First-principles data

Crystal & Symmetry & System & Functional & Remark & Result & experiment \\
\hline
Ca/Ta co-substituted GaN in the layered hexagonal phase, kept flat, with cation-site fractions of 25% and 12.5%, respectively & - & σ = 0, single SQS configuration, Ga30Ca12Ta6N48 & LDA & not checked against measurements & lattice constant a 3.520 Å; lattice constant c 4.527 Å & - \\
Zr5AlPb3 & P63/mcm & - & r2SCAN & - & lattice constant a 8.824 Å; lattice constant c 5.947 Å & - \\
rs-Al0.67Sc0.33N with 18.8% Si and 6.25% charge-compensating vacancies on the cation sites & - & σ = 0, single SQS configuration, Al20Sc16Si9N48 & PBEsol & not checked against measurements & lattice constant a 4.189 Å & - \\
wurtzite Al0.67Sc0.33N alloyed with Ga at 8.33% of the cation sites & - & (0001) film, -1% biaxial strain, one Al28Sc16Ga4N48 SQS & LDA & not checked against measurements & lattice constant a 3.215 Å; lattice constant c 5.018 Å & - \\
superlattice of alternating rutile TiO2 and SnO2 layers in the (100) orientation & - & repeat unit of 3 + 1 cation layers, cell fully relaxed in P2, parent rutile coordinate system & PBEsol & not checked against measurements & lattice constant a 4.648 Å; lattice constant b 4.641 Å; lattice constant c 3.012 Å; volume per formula unit 32.48 Å³; largest deviation of a cell angle from 90° 0.1 degrees & - \\
perovskite-type SrTiO3 incorporating 1 Y on the Ti sublattice and 1 H in the interstices per 4 formula units & - & lowest-energy configuration found, zero stress, space group P1, pseudocubic axes with a ≤ b ≤ c & r2SCAN+rVV10 & not checked against measurements & lattice constant a 3.901 Å; lattice constant b 3.981 Å; lattice constant c 4.151 Å; volume per formula unit 64.46 Å³; mean bond angle at the anions that join octahedra 163.8 degrees; largest deviation of a cell angle from 90° 0.4 degrees & - \\
rock salt GaN with Sb on 4.17% of the cation sites & - & stress-free, one quasi-random Ga46Sb2N48 cell & LDA & not checked against measurements; an electronic state is unsure & lattice constant a 4.222 Å & - \\
anatase-phase TiO2 in which sulfur replaces 1 of the oxygen atoms in 8 formula units & - & stress-free, space group Cm, the ideal anatase cell's axes a ≤ b & LDA & not checked against measurements; functionals give different space groups & lattice constant a 3.744 Å; lattice constant b 3.784 Å; lattice constant c 9.637 Å; volume per formula unit 34.13 Å³; largest deviation of a cell angle from 90° 1.4 degrees & - \\
Gd-doped rocksalt Ga0.75Sc0.25N with 16.7% of the cation sites substituted & - & σ = 0, single SQS configuration, Ga28Sc12Gd8N48 & PBEsol & not checked against measurements & lattice constant a 4.480 Å & - \\
polar orthorhombic (Pca21) HfO2 with Mn on 9.38% of the cation sites and compensating vacancies on 4.69% of the O sites & - & stress-free, one quasi-random Hf29Mn3O61 cell & r2SCAN+rVV10 & not checked against measurements; the polar phase is strongly distorted & lattice constant a 5.175 Å; lattice constant b 5.040 Å; lattice constant c 5.066 Å & - \\
orthorhombic Nb7B6C3 & #65 & cell edges ordered a < c < b & r2SCAN & - & lattice constant a 3.135 Å; lattice constant b 33.158 Å; lattice constant c 3.247 Å & a = 3.134, b = 33.161, c = 3.243 Å (diffraction, on the paper's own axes) \\
ZrO2:La (Pca2₁, 12.5% cation-site substitution, 3.12% of O sites vacant for charge balance) & - & σ = 0, single SQS configuration, Zr28La4O62 & r2SCAN & not checked against measurements; the polar phase is strongly distorted & lattice constant a 5.296 Å; lattice constant b 5.150 Å; lattice constant c 5.208 Å & - \\
CaTl3 & Pm-3m & - & RPBE & - & lattice constant a 4.991 Å & a = 4.8 Å (cP4) \\
Al0.75Sc0.25N (wurtzite), Hf content 6.25% of cation sites, compensating cation vacancies 2.08% of cation sites & - & (0001) film, +2% biaxial strain, one Al32Sc12Hf3N48 SQS & r2SCAN & not checked against measurements & lattice constant a 3.342 Å; lattice constant c 4.823 Å & - \\
Hf-doped SrTiO3 perovskite (1 Hf replacing Ti per 4 f.u.) & - & (111) film clamped to the lattice of SrRuO3, space group P1, pseudocubic axes a ≤ b ≤ c & r2SCAN+rVV10 & not checked against measurements; for one orientation of the dopants & lattice constant a 3.915 Å; lattice constant b 3.919 Å; lattice constant c 3.956 Å; volume per formula unit 60.69 Å³; mean bond angle at the anions that join octahedra 167.8 degrees; largest deviation of a cell angle from 90° 0.8 degrees & - \\
rutile TiO2 with 1 Sc for Ti and 1 interstitial H in 16 formula units & - & lowest arrangement found, stress-free, space group P1, the ideal rutile cell's axes a ≤ b & LDA & not checked against measurements; the rutile cell can't hold a distortion that may lower it & lattice constant a 4.519 Å; lattice constant b 4.618 Å; lattice constant c 2.938 Å; volume per formula unit 30.65 Å³; largest deviation of a cell angle from 90° 0.6 degrees & - \\
β-Sr2GeN2 & - & lattice constants ordered as a < b < c & r2SCAN & - & lattice constant a 5.424 Å; lattice constant b 11.366 Å; lattice constant c 12.200 Å & a = 5.441, b = 11.377, c = 12.229 Å (single crystal, 173 K, single-crystal X-ray diffraction, on the paper's own axes) \\
Lu-doped rocksalt Al0.75Sc0.25N with 12.5% of the cation sites substituted & - & σ = 0, single SQS configuration, Al30Sc12Lu6N48 & r2SCAN & not checked against measurements & lattice constant a 4.283 Å & - \\
tetragonal Ir2BaB2 & #139 & - & r2SCAN & - & lattice constant a 3.936 Å; lattice constant c 11.468 Å & a = 3.935 Å \\
zinc blende GaN with Mg on 16.7% of the cation sites and Ti on 16.7% of the cation sites & - & stress-free, one quasi-random Ga32Mg8Ti8N48 cell & PBEsol & not checked against measurements & lattice constant a 4.544 Å & - \\
SrNi3Ge2 & P63/mmc & - & PBEsol & - & lattice constant a 4.0026 Å; lattice constant c 14.0513 Å & - \\
ZrO2 in the polar orthorhombic Pca2_1 structure with Y replacing 12.5% and Si replacing 6.25% of the cations, charge-balanced by vacancies on 3.12% of the O sites & - & σ = 0, single SQS configuration, Zr26Y4Si2O62 & LDA & not checked against measurements & lattice constant a 5.182 Å; lattice constant b 5.049 Å; lattice constant c 5.065 Å & - \\
lithium and vanadium co-doped AlN, rocksalt phase, at 4.17% and 4.17% of the cation sites, respectively & - & σ = 0, single SQS configuration, Al44Li2V2N48 & PBEsol & not checked against measurements & lattice constant a 4.054 Å & - \\
polar Pca2₁ phase of ZrO2 with 6.25 cat.% Ge & - & (001) film, +2% biaxial strain, one Zr30Ge2O64 SQS & PBEsol & not checked against measurements & lattice constant a 5.385 Å; lattice constant b 5.133 Å; lattice constant c 4.999 Å & - \\
layered hexagonal Ga0.75Sc0.25N doped with 12.5 cat% La, held flat & - & σ = 0, single SQS configuration, Ga30Sc12La6N48 & LDA & not checked against measurements & lattice constant a 3.503 Å; lattice constant c 4.655 Å & - \\
Mg and Si co-doped wurtzite GaN (8.33% and 8.33% of cation sites, respectively) & - & σ = 0, single SQS configuration, Ga40Mg4Si4N48 & LDA & not checked against measurements & lattice constant a 3.146 Å; lattice constant c 5.127 Å & - \\
Zn/Mo co-substituted AlN in the layered hexagonal phase, kept flat, with cation-site fractions of 12.5% and 4.17%, respectively & - & σ = 0, single SQS configuration, Al40Zn6Mo2N48 & PBEsol & not checked against measurements & lattice constant a 3.318 Å; lattice constant c 4.254 Å & - \\
ZrO2:Pb (Pca2₁, 9.38% cation-site substitution, 4.69% of O sites vacant for charge balance) & - & σ = 0, single SQS configuration, Zr29Pb3O61 & PBEsol & not checked against measurements & lattice constant a 5.304 Å; lattice constant b 5.047 Å; lattice constant c 5.138 Å & - \\
anatase polymorph of TiO2 with 2 Y and 1 W incorporated substitutionally at Ti sites for every 8 formula units & - & stress-free P1 structure, lowest-energy arrangement identified, parent anatase axes, a ≤ b & r2SCAN+rVV10 & not checked against measurements; the anatase cell is partly reconstructed & lattice constant a 3.723 Å; lattice constant b 3.845 Å; lattice constant c 10.589 Å; volume per formula unit 37.21 Å³; largest deviation of a cell angle from 90° 10.4 degrees & - \\
polar orthorhombic (Pca21) HfO2 with La on 12.5% of the cation sites and compensating vacancies on 3.12% of the O sites, with the dopants clustered on neighbouring sites & - & stress-free, Hf28La4O62 cell & PBEsol & not checked against measurements; the polar phase is strongly distorted & lattice constant a 5.239 Å; lattice constant b 5.112 Å; lattice constant c 5.162 Å & - \\
polar Pca2₁ phase of HfO2 with 12.5 cat.% Ti & - & σ = 0, single SQS configuration, Hf28Ti4O64 & r2SCAN+rVV10 & not checked against measurements & lattice constant a 5.212 Å; lattice constant b 4.978 Å; lattice constant c 5.017 Å & - \\
perovskite LaScO3 & - & (111) film at -2% biaxial strain, space group P21/c, pseudocubic axes a ≤ b ≤ c & LDA & not checked against measurements & lattice constant a 3.939 Å; lattice constant b 3.981 Å; lattice constant c 3.981 Å; volume per formula unit 62.36 Å³; mean bond angle at the anions that join octahedra 148.6 degrees; largest deviation of a cell angle from 90° 1.9 degrees & - \\